## MgSiO3 (R3c), at 1.5 GPa
rMS-RPBEl results
mean atomic volume: 9 A^3/atom
experiment: MgSiO3 (Pbca) at ambient pressure: volume = 10.41 Å³/atom (diffraction)

## zinc-blende SiGe (F-43m), [110] axis strained uniaxially by -0.5%
GFN1-xTB (tight binding) results
strain-induced change in total energy: 0.122 meV/atom
uniaxial stress (tension positive): -0.541 GPa

## Pt6Cd3Ag (Pm)
WC results
density of states within about 0.4 eV of the Fermi energy: 0.548 states/eV per atom

## CrB-type YGe, (001) in-plane biaxial strain of +1.6%
HSEsol results
calculated energy band gap: 0.0 eV
experiment: unstrained YGe (Cmcm): band gap = 0 eV (metallic, no gap)

## Ir2CoNiGe8 (I4/mmm)
vdW-DF3-opt2 results
density of states within about 0.4 eV of the Fermi energy: 0.362 states/eV per atom

## SnAs2Te4 (R-3m)
rVV10 results
remark: doubtful: the gap is so narrow that the bands may be crossed or inverted
calculated direct band gap: 0.193 eV

## TiS (P-6m2)
DFT (r2SCAN) results
density of states within about 0.4 eV of the Fermi energy: 0.271 states/eV per atom

## Al5As2Sb3 (I-4m2), (001) in-plane biaxial strain of -2%
PET-OMAD-S+D3(BJ) (machine-learned potential) results
mean atomic volume: 25 A^3/atom

## MoRu (Pmmn)
RPA@r²SCAN results
remark: doubtful: it includes the strain energy of another functional's geometry
formation energy: 0.1 eV/atom

## KGaO2 (Pna2_1)
MACE-MPA-0+D3(BJ) (machine-learned potential) results
formation energy: -2.1 eV/atom

## W3NbSi8 (P4/mmm)
AM05 results
remark: doubtful: it includes the strain energy of another functional's geometry
formation energy: -0.5 eV/atom

## Ba3Rh6ZnCd2 (C2/m)
PET-OMat-S (machine-learned potential) results
bulk modulus B: 59 GPa

## Cs2SeSO5 (P1)
DFT (PBEsol) results
mean atomic volume: 24 A^3/atom

## LaTiAs2 (R-3m)
DFT (r2SCAN) results
electron-phonon resistivity at 300 K: 36 μΩ-cm

## CaReF6 (R-3), +1% biaxial strain in the (11-20) plane
hybrid DFT (HSE06) results
magnetization M: 0.4 μB per atom

## Heusler Co2MnGa (Fm-3m), +4.5% strain along [111], no Poisson relaxation
hybrid DFT (HSE06) results
magnetization M: 1.9 μB per atom
experiment: unstrained Co2MnGa (L21 full Heusler (Cu2MnAl type), Fm-3m): saturation moment per atom = 1.012 μB (magnetometry)

## Z-phase TaCrN (P4/nmm)
HISS results
stiffness matrix element C33: 569.7 GPa
stiffness matrix element C44: 166.8 GPa
Poisson's ratio (Hill): 0.233
polycrystalline longitudinal sound velocity: 7.162 km/s
vt (polycrystal): 4.228 km/s
Debye temperature from elastic constants: 631.0 K

## Fe2P-type Pd2Ge
HISS results
density of states within about 0.4 eV of the Fermi energy: 0.170 states/eV per atom

## Sr2MgB2S6 (C2/m)
r²SCAN+D3(BJ) results
remark: doubtful: it includes the strain energy of another functional's geometry
formation energy: -1.5 eV/atom

## delta-HfN
MS2 results
density of states within about 0.2 eV of the Fermi energy: 0.295 states/eV per atom
average Fermi velocity: 11.17 10⁵ m/s

## HfSn2S6 (P-31m)
r²SCAN+D3(BJ) results
calculated energy band gap: 1.0 eV

## HfAl2Mn3 (P4/mmm)
DFT (r2SCAN) results
mean atomic volume: 15 A^3/atom

## Sb2O2Te (I4/mmm)
DFT (PBEsol) results
density of states within about 0.2 eV of the Fermi energy: 0.105 states/eV per atom

## Mo2Rh (Cmme)
HISS results
density of states within about 0.2 eV of the Fermi energy: 0.445 states/eV per atom

## Mg4TeS3 (Cm)
DFT (r2SCAN) results
mean atomic volume: 25 A^3/atom

## Mg2GeO4 (Imma), +1% uniaxial strain along [001]
r²SCAN+D3(BJ) results
strain-induced change in total energy: 0.620 meV/atom
uniaxial stress (tension positive): 1.950 GPa

## CaMg3SnN4 (Cm)
DFT (PBEsol) results
bulk modulus B: 104 GPa

## ScZnGaSi (Pmmm)
DFT (PBEsol) results
minimum optical phonon frequency ω_min at the Γ point (imaginary modes negative): 125.8 cm^-1
total EPC strength λ: 0.509
300 K electron mean free path: 7.882 nm

## Rb2Ga2SiGe (P-6m2), (0001) in-plane biaxial strain of +1%
hybrid DFT (HSE06) results
calculated energy band gap: 0.6 eV

## SrHN (I4mm)
PBEsol+D3(BJ) results
remark: doubtful: it includes the strain energy of another functional's geometry
formation energy: -0.9 eV/atom

## LaYO3 (P3m1), (0001) in-plane biaxial strain of -1.5%
DFT (r2SCAN) results
unit cell dimension a: 3.744 Å
c-axis lattice parameter: 6.094 Å
crystallographic density Dx: 6.192 g/cm3
mean nearest-neighbour distance: 2.320 Å
smallest first-neighbour distance of oxygen: 2.213 Å
maximum first-shell O–neighbour separation r_max: 3.140 Å

## SiSn (P-6m2), external pressure of 1 GPa
hybrid DFT (HSE06) results
mean atomic volume: 27 A^3/atom